First-principles data

Calculations on marcasite-type P<sub>2</sub>Ru with r2SCANh yield a calculated smallest direct gap of 1.71 eV.
Calculations on CuP<sub>2</sub> (space group P2<sub>1</sub>/c, No. 14) with r2SCAN+D3 yield a calculated smallest direct gap of 1.01 eV.
Calculations on PtSbY (space group F-43m, No. 216) with PBE+D3 yield a calculated smallest direct gap of 0.36 eV. In the lab, it shows a band gap of 0.16 eV (high-temperature resistivity).
Calculations on CdCl2-type Cl<sub>2</sub>Ni (space group R-3m, No. 166) with rev-vdW-DF2 yield a calculated smallest direct gap of 1.25 eV. Experiment gives Cl2Ni (R-3m) a band gap of 4.7 eV.
With PBE0, we obtain for BIn<sub>2</sub>O<sub>12</sub>P<sub>3</sub> (space group P6<sub>3</sub>/m, No. 176) (geometry optimized with r2SCAN) a calculated smallest direct gap of 6.82 eV.
Calculations on Ni<sub>3</sub>O<sub>6</sub>Te (space group R3, No. 146) (geometry optimized at the r²SCAN+U level) with B3LYP yield a calculated smallest direct gap of 3.61 eV. When it is measured, the band gap is 2.6 eV (single crystal, optical transmittance).
Calculations on antifluorite Li<sub>2</sub>O with DFT (PBEsol) yield a calculated smallest direct gap of 5.32 eV.
Calculations on N<sub>6</sub>Sr (space group Fddd, No. 70) with r2SCAN0 yield a calculated smallest direct gap of 6.08 eV.
With DD-r2SCANH with spin-orbit coupling, we obtain for AuCdCsS<sub>2</sub> (space group Cmme, No. 67) (r2SCAN+rVV10 optimized structure) a calculated smallest direct gap of 3.77 eV.
With HSE06 with spin-orbit coupling, we obtain for PbCrO4 (space group P21/c) (on the r2SCAN structure) a calculated smallest direct gap of 2.85 eV. Experimentally, PbCrO4 (P21/c) has a band gap of 2.3 eV.
Calculations on MgO (space group Fm-3m, No. 225) with DFT (PBE) yield a calculated smallest direct gap of 4.46 eV. Experiment gives it a band gap of 7.8 eV (rock-salt, approximate).
With QSGW with the vertex, we obtain for Br<sub>6</sub>TeTl<sub>2</sub> (space group P4/mnc, No. 128) (r2SCAN+rVV10 optimized structure) a calculated smallest direct gap of 3.77 eV. Experiment gives it an optical gap of 2.06 eV (optical).